Calculated properties

compound; symmetry; experimental value; theory; volume per atom [Å3/atom]
CaLiN; Pnma; -; r2SCAN; 14.2
AsGa₂N; P4̄m2; -; PET-OMAD-S (machine-learned potential); 16.4
zircon-type yttrium phosphate; -; volume 11.94 Å³/atom (diffraction); r2SCAN; 12.0
SrSi2; P4332; volume 23.26 Å³/atom (diffraction); r2SCAN; 23.3
AlGaN₁₀Sc₈; R3̄m; -; SevenNet-l3i5+D3(BJ) (machine-learned potential); 10.7
MnP-type platinum silicide; -; volume 14.95 Å³/atom (diffraction); PET-OMAD-S (machine-learned potential); 14.9
Y2CoAgBi2; R3m; -; PET-OMat-S (machine-learned potential); 24.8
BiCl₃ (bismuth chloride); Pm3̄m; BiCl3 (Pna21): volume 27.58 Å³/atom (diffraction); PET-MAD-S 1.6 (machine-learned potential); 39.4
A15 Nb3Ga; Pm-3n; volume 17.21 Å³/atom (diffraction); PBEsol; 16.8
AlBi₂GaO₆; R3; -; MACE-MPA-0 (machine-learned potential); 12.1
rock-salt tantalum carbide; Fm3̄m; volume 11.04 Å³/atom (diffraction); PET-OMAD-S (machine-learned potential); 10.9
TlSe-type thallium indium ditelluride; -; volume 32.28 Å³/atom (diffraction); r2SCAN; 34.1
GaIn₃Se₄; I4̄2m; -; PBEsol; 25.5
C54 TiSi2; Fddd; volume 14.14 Å³/atom (diffraction); PBE; 14.2
AuGa₂; I4/mcm; AuGa2 (Fm-3m): volume 18.57 Å³/atom (diffraction); PET-OMAD-S (machine-learned potential); 17.6
Al3PSbAs; Cm; -; PBE; 24.6